1. CsICl6 (R-3m), (11-20) surface, 5.0 Å film: HSEsol electron affinity 4.71 eV
2. triclinic Li2TlMnBr6 (P-1, triclinic): PBEsol+DMFT largest lasting moment of a d shell in the paramagnet 4.202 μB, largest instantaneous moment of a d shell 4.287 μB
3. triclinic La6Sb2AsTe3 (P-1, triclinic), neutral tellurium vacancy (V_Te) (site 2 of 2), 36-atom supercell, elemental reference states: LDA (remark: doubtful: it includes the strain energy of another functional's geometry) defect formation energy 4.33 eV
4. cubic manganese(III) oxide (Ia-3, cubic), neutral manganese vacancy (V_Mn) (site 1 of 2), supercell of 40 atoms: r2SCAN calculated widest gap near the Fermi level 0.520 eV, calculated gap between filled and empty levels 0.520 eV [experiment: Mn2O3 (Ia-3): band gap 1.4 eV (film, optical absorptance)]
5. Ba3Lu2O5Te (P4/mmm): HSE06 calculated band gap 3.00 eV
6. rhombohedral Ga8P5Sb3 (R3, rhombohedral), neutral gallium vacancy (V_Ga) (next to 2 P and 2 Sb), 32-atom supercell, elemental reference states: PBEsol defect formation energy 1.53 eV
7. tetragonal WMo6 (I4/mmm, tetragonal), (001) facet, 11.0-Å-thick slab: HISS (remark: doubtful: it includes the strain energy of another functional's geometry) surface energy 4.13 J/m²
8. CoCrP2 (P21/m), (010) surface, 10.7 Å film: r2SCAN (remark: doubtful) work function 4.78 eV
9. Y3NiGa3Sn2 (P-62m): HSE06 (remark: doubtful: it includes the strain energy of another functional's geometry) energy of formation -0.70 eV per atom
10. trigonal BaCa2ScTi2O9 (P-3m1, trigonal): rMS-RPBEl energy of formation -2.86 eV per atom
11. VBr2 (P-3m1): PBEsol+DMFT (remark: not the ground state) largest lasting moment of a d shell in the paramagnet 2.991 μB, largest instantaneous moment of a d shell 3.075 μB
12. Zn2GeSiN4 (I-42m), neutral Si vacancy, 40-atom cell: PBEsol calculated gap between filled and empty levels 0.000 eV
13. monoclinic tungsten difluoride dioxide (Cc, monoclinic), 2D sheet, 2L: HSE06 calculated band gap 3.57 eV
14. monoclinic Pd2AuAg2In2 (C2/m, monoclinic): MACE-MPA-0 (machine-learned potential) volume 18.4 Å³ per atom
15. Nb3AsP2 (Fdd2), (010) surface, 14.3 Å film: r2SCAN ionization potential 3.96 eV
16. orthorhombic CaZnAl (Imm2, orthorhombic): r2SCAN+D4 volume 21.4 Å³ per atom